Computed values

Task: estimate the DFT-LDA result for a nanosheet of monoclinic S1 Se1 Sn1 (P2_1/m) (layer count 3).
Answer: E_vac − E_CBM 5.60 eV

Task: estimate the GGA-PBEsol result for the tetragonal Hf1 O4 Sn1 (110) surface (I4_1md) (film thickness 7.2 Å).
Answer: E_vac − E_CBM 5.48 eV

Task: estimate the GGA-PBEsol result for a neutral silicon vacancy defect (VSi) in willemite-II Si3N4 (28-atom simulation cell, N-rich chemical potentials) (remark: doubtful: it includes the strain energy of another functional's geometry).
Answer: formation energy E_f 8.01 eV

Q: What does GGA-PBEsol give for monoclinic Al1 Ga1 In1 N4 Y1 (Cm)?
A: The hole effective mass (harmonic mean over directions) is 1.721 m₀, the G_VRH is 50.39 GPa, the Young's modulus E in the Hill approximation is 135.3 GPa, the frequency of the highest optical mode at Γ in the computed cell is 717.1 cm⁻¹, the enthalpy of mixing ΔH_mix from the Cm end members In2GaAlN4 and Y2GaAlN4 is 6.093 meV per atom and the ν (Hill average) is 0.343.

Q: What does MACE-MPA-0 (machine-learned potential) give for monoclinic As1 Ga1 In2 Sb2 (Cm)?
A: The V/N is 31.7 A^3/atom.

Task: estimate the MACE-MPA-0+D3(BJ) (machine-learned potential) result for orthorhombic Bi2 Li4 Nb1 O12 Sb1 (Imm2).
Answer: formation energy per atom -1.65 eV atom⁻¹

Q: What does r²SCAN give for orthorhombic Ca2 Hf1 S6 Zr1 (Pmc2_1) (remark: doubtful: it includes the strain energy of another functional's geometry)?
A: The formation energy per atom is -2.04 eV atom⁻¹.

Q: What does GGA-PBEsol give for the (101) surface of Bi2O2S (I4/mmm) (3.6 Å film)?
A: The surface energy γ is 0.39 J/m2.

Q: What does rSCAN give for the rhombohedral Bi1 S2 Tl1 (11-20) surface (R-3m) (film thickness 8.2 Å)?
A: The calculated VBM–CBM gap is 1.72 eV.
As measured, bulk Bi1 S2 Tl1 (R-3m) has a band gap of 0.4 eV.

Q: What does GGA-PBEsol give for the trigonal C1 S1 Sc2 (11-20) surface (P3m1) (film thickness 5.7 Å) (remark: doubtful: it includes the strain energy of another functional's geometry)?
A: The surface energy γ is 1.02 J/m2.

Q: What does GGA-PBEsol give for C14 SrMg2 (P63/mmc)?
A: The lattice constant a is 6.416 Å, the lattice parameter c is 10.25 Å, the crystallographic density Dx is 2.477 g/cm^3, the average distance from each atom to its closest neighbor is 3.336 Å and the mean bond length at the Sr site for 16-fold coordination is 3.775 Å.
As measured, it has a = 6.439, c = 10.494 Å (MgZn2 type (C14)).

Q: What does GGA-PBE give for a strontium substitutional on sodium (SrNa) in C15 NaPt2 (1 out of 8)?
A: The lattice constant a is 7.616 Å, the average distance from the dopant site to its 16 nearest neighbors is 3.228 Å and the change in cell volume per atom is 1.621 %.

Task: estimate the revPBE result for a (110) film of AlN (about 11 Å thick).
Answer: ionization potential (IP) 5.44 eV

Q: What does rev-vdW-DF2 give for a sheet of 3R-MoS2 (R3m) (1 layer)?
A: The ionization potential (IP) is 6.14 eV.
In experiments on MoS2 (2H monolayer, P63/mmc), the ionisation energy is 6.02 eV (monolayer, UPS).

Q: What does r²SCAN+rVV10 give for the cubic Hg1 Pt3 (111) surface (Pm-3m) (film thickness 11.6 Å)?
A: The density of states within about 0.2 eV of the Fermi energy is 0.959 states/eV per atom.

Task: estimate the WC result for a neutral copper vacancy defect (VCu) (next to 8 Al and 2 Cu) in monoclinic Al8 Cu3 Rh1 (C2) (36-atom supercell, referenced to the pure elements) (remark: doubtful: it includes the strain energy of another functional's geometry).
Answer: formation energy E_f 1.25 eV

Task: estimate the DFT-LDA result for the monoclinic Fe1 S4 Ti2 (110) surface (C2/m) (film thickness 9.5 Å) (remark: doubtful).
Answer: calculated VBM–CBM gap 0.00 eV

Task: estimate the PET-MAD-S 1.6 (machine-learned potential) result for tetragonal Ba4 Cl4 F1 H3 (I-42m).
Answer: formation energy per atom -2.32 eV atom⁻¹

Q: What does vdW-DF2 give for a nanosheet of rhombohedral Sb2 Sn1 Te4 (R-3m) (layer count 2)?
A: The calculated minimum direct energy gap is 0.440 eV.

Q: What does PBE+D3(BJ)-ATM give for the (110) surface plane of sylvite (KCl) (film thickness 20.3 Å)?
A: The surface energy γ is 0.36 J/m2.
Experiment gives KCl (Fm-3m) a surface energy of 0.11 J/m² (298 K).

Task: estimate the GGA-PBEsol result for the orthorhombic N2 O1 Ti2 (010) surface (Cmc2_1) (film thickness 12.0 Å).
Answer: surface energy γ 1.42 J/m2

Task: estimate the PW91 result for the orthorhombic F2 La1 N2 V1 (110) surface (Imma) (film thickness 10.7 Å).
Answer: E_vac − E_CBM 3.86 eV

Task: estimate the GGA-PBEsol result for the α-cristobalite SiO2 (001) surface (film thickness 7.0 Å).
Answer: calculated VBM–CBM gap 3.56 eV
Experiment gives bulk SiO2 (phase not stated) a band gap of 9.0 eV (300 K).

Task: estimate the EAM (force field) result for NiAl5 (P2/m).
Answer: V/N 14.7 A^3/atom